Calculated properties

| Compound | Space group | Case | observed | Theory | V/N [Å^3/atom] |
|---|---|---|---|---|---|
| hcp Cu | - | - | Cu (Fm-3m): volume = 11.83 Å³/atom (diffraction) | MEAM (force field) | 11.8 |
| epsilon-FeSi | - | -3% strain applied along the [111] axis | - | GGA-PBEsol | 10.5 |
| O2Ti | Fd-3m | - | O2Ti (P42/mnm): volume = 10.38 Å³/atom (diffraction) | PBEsol+U | 25.5 |
| AlGaInN3 | Cc | - | - | GGA-PBEsol | 12.3 |
| tetradymite-type Sb2SeTe2 | R-3m | - | volume = 30.32 Å³/atom (302 K, diffraction) | DFT-LDA | 29.7 |
| Hf2N2S | P63/mmc | - | - | PET-OMat-S (machine-learned potential) | 14.3 |
| ClCsGeI2 | P4/mmm | - | - | PET-MAD-S 1.6 (machine-learned potential) | 37.6 |
| Pt6GeSi2 | P-6 | +3% biaxial strain in the (0001) plane | - | PET-OMat-S (machine-learned potential) | 15.4 |
| Si2GeSn | R3m | -1.5% uniaxial strain along [11-20] | - | GFN1-xTB (tight binding) | 24.4 |
| rutile-type O2W | - | - | O2W (P21/c): volume = 11.09 Å³/atom (diffraction) | GGA-PBE | 11.3 |
| MgTe2Zn | Amm2 | - | - | rev-vdW-DF2 | 27.9 |
| Cl2Pb | Fm-3m | - | Cl2Pb (Pnma): volume = 25.91 Å³/atom (diffraction) | MACE-MPA-0 (machine-learned potential) | 29.3 |